LDA gives arsenolite (arsenic trioxide) a volume per atom of 14.7 A^3/atom. Experiment gives it a volume of 16.98 Å³/atom (diffraction).

GGA-PBE gives CrPtAs (space group P-62m) a volume per atom of 15.9 A^3/atom.

GGA-PBEsol predicts that ordered Ge₀.₆₂₅Si₀.₃₇₅ (space group Pmm2, no. 25) has a volume per atom of 21.6 A^3/atom.

CHGNet 0.3.0 (machine-learned potential) gives O12 Pb3 Ti3 W1 (space group R3, no. 146) a volume per atom of 18.4 A^3/atom.

GGA-PBEsol gives Ga2 Lu3 Mn3 Si1 (space group P6̄, no. 174) ((0001) biaxial strain, ε = -3%) a volume per atom of 16.7 A^3/atom. In experiments on unstrained Ga2 Lu3 Mn3 Si1 (P-62m), the volume is 18.78 Å³/atom (diffraction).

GFN1-xTB (tight binding) predicts that ordered AlP₀.₇₅As₀.₂₅ (space group Amm2, no. 38) has a volume per atom of 21.4 A^3/atom.

AM05 predicts that Au1 Hg1 Pb8 (space group C222, no. 21) has a volume per atom of 29.2 A^3/atom.

GGA-PBE predicts that O5 Sn2 Zn3 (space group Imm2, no. 44) has a volume per atom of 15.0 A^3/atom.

PET-OMat-S (machine-learned potential) gives cuprous oxide (space group R3̄m, no. 166) (remark: doubtful: it relaxed to a cell whose proportions differ from the given one's by over 8%) a volume per atom of 22.5 A^3/atom. As measured, Cu2O (Pn-3m) has a volume of 12.96 Å³/atom (diffraction).

GGA-PBE gives BaZrO2 (space group R3m) (-2% uniaxial strain along [0001]) a volume per atom of 20.7 A^3/atom.

MACE-MPA-0 (machine-learned potential) gives PtNiAl2 (space group Pmn21) (+0.5% biaxial strain in the (100) plane) a volume per atom of 14.1 A^3/atom.

GGA-PBEsol predicts that antifluorite rubidium selenide (space group Fm3̄m, no. 225) (at a pressure of 4 GPa) has a volume per atom of 35.2 A^3/atom. Measurements on Rb2Se (Fm-3m) at ambient pressure find a volume of 42.97 Å³/atom (diffraction).

SevenNet-0+D3(BJ) (machine-learned potential) predicts that LaScAl2O6 (space group R32) has a volume per atom of 10.3 A^3/atom.

PET-OMat-S (machine-learned potential) predicts that TaWO4 (space group P-421m) (remark: doubtful: it relaxed to a cell whose proportions differ from the given one's by over 8%) has a volume per atom of 12.6 A^3/atom.

non-SCC DFTB (tight binding) predicts that SiO2 (space group Fd-3m) (+2.4% uniaxial strain along [001]) has a volume per atom of 16.3 A^3/atom. In the lab, unstrained SiO2 (Fd-3m) shows a volume of 15.04 Å³/atom (diffraction).

GFN1-xTB (tight binding) gives WMoS4 (space group R3m) (+2.25% biaxial strain in the (0001) plane) a volume per atom of 17.8 A^3/atom.

LDA predicts that Ge2 N4 Si1 (space group Pm, no. 6) (-1% uniaxial strain parallel to [010]) has a volume per atom of 11.4 A^3/atom.

PBE+D3(BJ) gives Al2 Mg1 O6 Si1 (space group P3̄m1, no. 164) ((0001) biaxial strain, ε = +3%) a volume per atom of 10.5 A^3/atom.

LDA predicts that L10 FePt (space group P4/mmm) (-1% biaxial strain in the (001) plane) has a volume per atom of 12.9 A^3/atom. In experiments on unstrained FePt (P4/mmm), the volume is 13.80 Å³/atom (diffraction).

GGA-PBE gives Mg1 O3 Zn2 (space group Pmm2, no. 25) a volume per atom of 12.3 A^3/atom.

GGA-PBEsol gives NiAl6 (space group R-3m) (-2.4% biaxial strain in the (0001) plane) a volume per atom of 14.6 A^3/atom.

GGA-PBE gives K2AuF4 (space group C2/m) (started as P2/c) a volume per atom of 18.5 A^3/atom.

MACE-MPA-0 (machine-learned potential) predicts that ordered Mg₀.₅Hg₀.₂₅Zn₀.₂₅O (space group I4mm, no. 107) has a volume per atom of 11.9 A^3/atom.

r²SCAN predicts that Ti2MoNbRu4 (space group Pmmm) (-3.6% biaxial strain in the (100) plane) has a volume per atom of 14.3 A^3/atom.